Relaxed structures from a DFT study of interstitial Ti in BP (F-43m)

They can include metastable forms, forms that only their symmetry keeps from distorting, and reference structures, such as a clean host or a free molecule. Many lattices were held, and may come from another functional.

A supercell with the defect (32 B, 32 P and 1 Ti atoms, charge +1, net moment 3 μB), relaxed in r2SCAN:
65
Lattice="0 9.0641 0 -9.0641 0 0 0 0 9.0641" pbc="T T T"
B -2.297 2.286 0.02
B -0.019 4.563 0.02
B -6.779 6.768 0.02
B -4.501 9.045 0.02
B -6.729 2.335 0.069
B -0.069 8.995 0.069
P -3.399 1.133 1.149
P -1.135 3.401 1.135
P -7.931 5.665 1.149
P -3.399 5.665 1.134
P -5.663 7.929 1.135
P -5.632 3.432 1.166
P -1.166 7.898 1.166
P -7.931 1.133 1.269
B -2.274 0.005 2.275
B -4.524 2.261 2.275
B -0.019 2.286 2.297
B -6.803 4.541 2.275
B -2.266 4.532 2.266
B -9.06 6.79 2.275
B -4.532 6.798 2.266
B -6.779 9.045 2.297
P -5.649 1.133 3.399
P -1.149 1.133 3.399
P -7.931 3.415 3.399
P -3.399 3.4 3.399
P -5.664 5.665 3.399
P -1.134 5.665 3.399
P -7.931 7.915 3.399
P -3.399 7.93 3.399
B -4.524 0.005 4.524
B -6.778 2.286 4.502
B -2.274 2.261 4.524
B -9.06 4.541 4.524
B -4.532 4.532 4.532
B -6.803 6.79 4.524
B -2.266 6.798 4.532
B -0.02 9.045 4.502
P -7.931 1.133 5.529
P -3.399 1.133 5.649
P -1.166 3.432 5.632
P -7.931 5.665 5.649
P -5.632 7.898 5.632
P -5.663 3.401 5.663
P -3.399 5.665 5.664
P -1.135 7.929 5.663
B -0.069 2.335 6.729
B -6.729 8.995 6.729
B -4.501 2.286 6.779
B -2.274 4.54 6.803
B -6.779 4.563 6.779
B -4.524 6.79 6.803
B -0.02 6.768 6.779
B -2.297 9.045 6.779
Ti -7.931 1.133 7.931
P -5.529 1.133 7.931
P -1.269 1.133 7.931
P -3.399 3.415 7.931
P -7.931 3.535 7.931
P -5.649 5.665 7.931
P -1.149 5.665 7.931
P -7.931 7.795 7.931
P -3.399 7.915 7.931
B -4.524 4.541 9.06
B -2.274 6.79 9.06

A supercell with the defect (108 B, 108 P and 1 Ti atoms, charge +1, net moment 3 μB), relaxed in r2SCAN:
217
Lattice="0 13.5962 0 -13.5962 0 0 0 0 13.5962" pbc="T T T"
B -4.536 -0.001 0.001
B -6.793 2.267 0.001
B -2.305 2.289 0.022
B -4.54 4.542 0.002
B -0.023 4.572 0.023
B -11.329 6.803 0.001
B -6.794 6.802 -0.001
B -2.275 6.807 0.002
B -9.054 9.056 0.002
B -4.536 9.06 -0.001
B -0.001 9.06 0.001
B -11.307 11.291 0.022
B -6.789 11.321 0.002
B -9.024 13.573 0.023
B -11.26 2.337 0.071
B -0.07 13.526 0.07
P -7.913 1.131 1.147
P -3.417 1.134 1.147
P -5.666 3.402 1.136
P -1.139 3.404 1.139
P -12.465 5.683 1.147
P -7.923 5.673 1.136
P -3.403 5.668 1.135
P -10.194 7.93 1.136
P -5.665 7.931 1.135
P -1.137 7.932 1.136
P -12.463 10.179 1.147
P -7.928 10.194 1.135
P -3.407 10.189 1.136
P -10.192 12.457 1.139
P -5.665 12.46 1.136
P -10.16 3.436 1.17
P -1.17 12.426 1.17
P -12.463 1.133 1.275
B -2.281 0.005 2.281
B -9.049 2.261 2.28
B -4.54 2.269 2.275
B -0.022 2.289 2.305
B -11.335 4.547 2.28
B -6.797 4.534 2.268
B -2.27 4.536 2.27
B -9.062 6.799 2.268
B -4.533 6.799 2.268
B -0.002 6.807 2.275
B -11.328 9.056 2.275
B -6.797 9.063 2.268
B -2.268 9.063 2.268
B -13.591 11.315 2.281
B -9.06 11.326 2.27
B -4.533 11.328 2.268
B -11.307 13.574 2.305
B -6.789 13.594 2.275
P -10.183 1.131 3.417
P -5.665 1.132 3.407
P -1.147 1.134 3.417
P -12.465 3.413 3.417
P -7.923 3.401 3.407
P -3.403 3.4 3.403
P -10.195 5.673 3.407
P -5.665 5.667 3.401
P -1.135 5.668 3.403
P -12.464 7.931 3.407
P -7.93 7.931 3.401
P -3.401 7.93 3.401
P -10.196 10.193 3.403
P -5.666 10.195 3.401
P -1.136 10.189 3.407
P -12.463 12.449 3.417
P -7.928 12.461 3.403
P -3.407 12.46 3.407
B -4.536 0 4.536
B -0.001 -0.001 4.536
B -11.329 2.268 4.536
B -6.794 2.266 4.535
B -2.275 2.269 4.54
B -9.062 4.534 4.533
B -4.533 4.534 4.533
B -0.002 4.542 4.54
B -11.33 6.802 4.535
B -6.797 6.799 4.532
B -2.268 6.799 4.533
B -9.062 9.063 4.533
B -4.532 9.064 4.532
B 0 9.06 4.536
B -11.328 11.321 4.54
B -6.797 11.329 4.533
B -2.268 11.328 4.533
B -9.054 13.594 4.54
P -12.463 1.133 5.665
P -7.924 1.133 5.665
P -3.407 1.132 5.665
P -10.194 3.402 5.664
P -5.665 3.401 5.665
P -1.136 3.402 5.666
P -12.464 5.672 5.665
P -7.93 5.667 5.665
P -3.401 5.667 5.665
P -10.196 7.931 5.665
P -5.665 7.931 5.665
P -1.135 7.931 5.665
P -12.464 10.189 5.665
P -7.93 10.195 5.665
P -3.401 10.195 5.666
P -10.194 12.46 5.666
P -5.665 12.461 5.665
P -1.137 12.46 5.664
B -11.329 -0.001 6.793
B -6.794 0 6.794
B -9.055 2.269 6.789
B -4.536 2.266 6.794
B -0.001 2.267 6.793
B -11.328 4.542 6.789
B -6.797 4.534 6.797
B -2.268 4.534 6.797
B -9.062 6.799 6.797
B -4.532 6.799 6.797
B 0 6.802 6.794
B -11.33 9.061 6.794
B -6.797 9.064 6.797
B -2.268 9.063 6.797
B -9.062 11.329 6.797
B -4.533 11.329 6.797
B -0.002 11.321 6.789
B -2.275 13.594 6.789
P -10.184 1.134 7.913
P -5.665 1.133 7.924
P -1.147 1.131 7.913
P -12.462 3.412 7.913
P -7.928 3.4 7.928
P -3.407 3.401 7.923
P -10.196 5.668 7.928
P -5.666 5.667 7.929
P -1.136 5.673 7.923
P -12.464 7.931 7.924
P -7.93 7.931 7.929
P -3.401 7.931 7.929
P -10.195 10.189 7.923
P -5.665 10.195 7.929
P -1.135 10.194 7.928
P -12.465 12.449 7.913
P -7.923 12.46 7.923
P -3.403 12.461 7.928
B -9.049 0.005 9.049
B -11.308 2.288 9.025
B -2.28 2.261 9.049
B -13.591 4.547 9.049
B -11.335 11.316 9.049
B -0.023 13.573 9.024
B -6.789 2.269 9.055
B -9.06 4.536 9.06
B -4.533 4.534 9.062
B -11.328 6.807 9.055
B -6.797 6.799 9.062
B -2.268 6.799 9.062
B -9.062 9.063 9.062
B -4.533 9.063 9.062
B -0.002 9.056 9.054
B -6.797 11.329 9.062
B -2.27 11.326 9.06
B -4.54 13.594 9.054
P -12.465 1.131 10.055
P -7.913 1.134 10.184
P -3.417 1.131 10.183
P -10.192 3.404 10.192
P -5.664 3.402 10.194
P -1.17 3.436 10.16
P -12.462 5.683 10.184
P -7.928 5.668 10.196
P -3.407 5.673 10.195
P -10.194 7.932 10.194
P -5.665 7.931 10.195
P -1.136 7.93 10.194
P -12.465 10.179 10.183
P -7.923 10.189 10.195
P -3.403 10.193 10.196
P -10.16 12.426 10.16
P -5.666 12.46 10.194
P -1.139 12.457 10.192
B -6.793 -0.001 11.329
B -9.025 2.288 11.308
B -4.536 2.268 11.328
B -0.072 2.337 11.259
B -6.789 4.542 11.327
B -2.28 4.547 11.335
B -11.308 4.571 11.308
B -9.055 6.807 11.327
B -4.536 6.802 11.33
B -0.001 6.803 11.329
B -11.329 9.06 11.328
B -6.794 9.061 11.33
B -2.275 9.056 11.327
B -9.049 11.316 11.335
B -4.54 11.321 11.327
B -0.022 11.291 11.307
B -11.26 13.525 11.259
B -2.305 13.574 11.307
Ti -12.464 1.132 12.464
P -10.055 1.131 12.465
P -5.665 1.133 12.463
P -1.276 1.133 12.463
P -7.913 3.412 12.462
P -3.417 3.413 12.465
P -12.465 3.541 12.465
P -10.184 5.683 12.462
P -5.665 5.672 12.464
P -1.147 5.683 12.465
P -12.463 7.931 12.463
P -7.924 7.931 12.464
P -3.407 7.931 12.464
P -10.183 10.179 12.465
P -5.665 10.189 12.464
P -1.147 10.179 12.462
P -12.463 12.321 12.463
P -7.913 12.449 12.465
P -3.417 12.449 12.462
B -9.049 4.547 13.591
B -2.281 11.315 13.591

A supercell with the defect (32 B, 32 P and 1 Ti atoms, charge +1, net moment 3 μB), relaxed in HSE06 with r2SCAN's correction to the forces for the k-mesh:
65
Lattice="0 9.0329 0 -9.0329 0 0 0 0 9.0329" pbc="T T T"
B -2.288 2.279 0.018
B -0.019 4.548 0.018
B -6.754 6.745 0.018
B -4.485 9.014 0.018
B -6.705 2.328 0.066
B -0.067 8.965 0.067
P -3.389 1.128 1.146
P -1.132 3.388 1.132
P -7.905 5.644 1.146
P -3.389 5.644 1.131
P -5.645 7.901 1.132
P -5.613 3.42 1.164
P -1.165 7.868 1.164
P -7.905 1.128 1.264
B -2.266 0.005 2.265
B -4.507 2.255 2.265
B -0.019 2.279 2.287
B -6.778 4.526 2.265
B -2.257 4.518 2.257
B -9.028 6.767 2.265
B -4.515 6.776 2.257
B -6.754 9.014 2.287
P -5.631 1.128 3.389
P -1.146 1.128 3.388
P -7.905 3.402 3.389
P -3.389 3.386 3.389
P -5.646 5.644 3.389
P -1.131 5.644 3.389
P -7.905 7.886 3.388
P -3.389 7.901 3.389
B -4.507 0.005 4.506
B -6.754 2.279 4.484
B -2.266 2.255 4.506
B -9.028 4.526 4.506
B -4.515 4.518 4.515
B -6.778 6.767 4.506
B -2.257 6.776 4.515
B -0.019 9.014 4.484
P -7.905 1.128 5.514
P -3.389 1.128 5.631
P -5.645 3.388 5.645
P -1.165 3.42 5.613
P -7.905 5.644 5.631
P -3.389 5.644 5.646
P -5.613 7.868 5.613
P -1.132 7.901 5.645
B -0.066 2.328 6.704
B -6.705 8.967 6.704
B -4.485 2.279 6.753
B -6.754 4.548 6.753
B -2.266 4.526 6.777
B -0.019 6.745 6.753
B -4.507 6.767 6.777
B -2.288 9.014 6.753
Ti -7.904 1.128 7.904
P -5.514 1.128 7.904
P -1.264 1.128 7.905
P -3.389 3.402 7.905
P -7.905 3.519 7.904
P -5.631 5.644 7.905
P -1.146 5.644 7.905
P -7.905 7.769 7.905
P -3.389 7.886 7.905
B -4.507 4.526 9.027
B -2.266 6.767 9.027

A supercell with the defect (32 B, 32 P and 1 Ti atoms, charge +1, net moment 3 μB), relaxed in PBEsol with r2SCAN's correction to the forces for the k-mesh:
65
Lattice="0 9.0421 0 -9.0421 0 0 0 0 9.0421" pbc="T T T"
B -2.288 2.282 0.018
B -0.019 4.551 0.019
B -6.76 6.754 0.018
B -4.491 9.023 0.019
B -6.714 2.328 0.067
B -0.065 8.977 0.064
P -3.392 1.129 1.147
P -1.134 3.391 1.134
P -7.913 5.65 1.147
P -3.392 5.65 1.132
P -5.651 7.908 1.134
P -5.618 3.424 1.165
P -1.165 7.877 1.165
P -7.912 1.13 1.265
B -2.267 0.006 2.267
B -4.512 2.257 2.267
B -0.019 2.282 2.288
B -6.785 4.53 2.267
B -2.259 4.523 2.259
B -9.036 6.775 2.267
B -4.519 6.783 2.259
B -6.76 9.023 2.288
P -5.637 1.128 3.392
P -1.147 1.129 3.392
P -7.914 3.405 3.392
P -3.392 3.391 3.392
P -5.651 5.65 3.392
P -1.133 5.65 3.392
P -7.913 7.895 3.392
P -3.392 7.909 3.392
B -4.511 0.006 4.511
B -6.761 2.281 4.491
B -2.268 2.257 4.511
B -9.036 4.531 4.511
B -4.52 4.522 4.52
B -6.785 6.774 4.511
B -2.259 6.783 4.519
B -0.019 9.023 4.49
P -7.915 1.127 5.52
P -3.392 1.128 5.637
P -1.165 3.424 5.618
P -7.914 5.65 5.637
P -5.618 7.877 5.618
P -5.651 3.391 5.651
P -3.392 5.65 5.651
P -1.134 7.908 5.65
B -0.068 2.328 6.713
B -6.714 8.974 6.713
B -4.491 2.281 6.761
B -2.268 4.53 6.785
B -6.761 4.551 6.761
B -4.512 6.774 6.785
B -0.019 6.754 6.76
B -2.288 9.023 6.76
Ti -7.912 1.13 7.911
P -5.52 1.127 7.914
P -1.265 1.13 7.912
P -3.392 3.405 7.913
P -7.915 3.522 7.914
P -5.637 5.65 7.913
P -1.147 5.65 7.913
P -7.912 7.777 7.911
P -3.392 7.895 7.913
B -4.511 4.531 9.035
B -2.267 6.775 9.036
